Computed values

Pb₅SnSeTe₂S₃ in Pm, monoclinic | PET-OMat-S (machine-learned potential) | average volume per atom 31.5 A^3/atom
Ga₇Zr₃ in C2/m, monoclinic | PET-OMat-S (machine-learned potential) | average volume per atom 17.9 A^3/atom
TiZrGe in Ima2, orthorhombic | DFT-PBEsol | average volume per atom 17.7 A^3/atom
Zn₂AuLaSi in Imm2, orthorhombic | DFT-PBEsol | average volume per atom 18.8 A^3/atom
CdRb₄P₂ in R3̄m, rhombohedral | PET-OMat-S (machine-learned potential) | average volume per atom 41.6 A^3/atom
CaAu2Zn5 in Immm | SevenNet-l3i5 (machine-learned potential) | average volume per atom 18.9 A^3/atom
BaPtGe3 in Fmm2 | DFT-PBEsol | average volume per atom 21.1 A^3/atom; vs experiment: BaPtGe3 (I4mm): volume = 21.31 Å³/atom (293 K, diffraction)
tetragonal Heusler SnRh₂Fe | DFT-PBEsol | average volume per atom 14.6 A^3/atom